When Mo2S3 (P21/m) is measured, the formation enthalpy is -407 kJ/mol (298 K). LAK predicts that molybdenum(III) sulfide in P2₁/m, #11 (remark: doubtful: it includes the strain energy of another functional's geometry) has an E_form of -0.80 eV/atom.
SevenNet-l3i5 (machine-learned potential) predicts that KNa₃Ag₂SbBi in Pm, #6 has an E_form of -0.34 eV/atom.
optB88-vdW predicts that Sr7Ca3 in P-1 (remark: doubtful: it includes the strain energy of another functional's geometry) has an E_form of 0.02 eV/atom.
rev-vdW-DF2 predicts that Po6Bi2As4Se3 in C2/m has an E_form of -0.07 eV/atom.
HSE06 predicts that LaTiGe in P4/nmm, #129 (remark: doubtful: it includes the strain energy of another functional's geometry) has an E_form of -0.72 eV/atom.
As measured, MoO2 (P21/c) has a formation enthalpy of -588.9 kJ/mol (298 K). r²SCAN+D3(BJ)-ATM predicts that MoO2 in Fm-3m has an E_form of -2.01 eV/atom.
HSE06 predicts that TiCr₆P₄ in P-6m2, #187 (remark: doubtful: it includes the strain energy of another functional's geometry) has an E_form of 0.00 eV/atom.
PBEsol gives La₃Rh₂In₃ in C2/m, #12 an E_form of -0.67 eV/atom.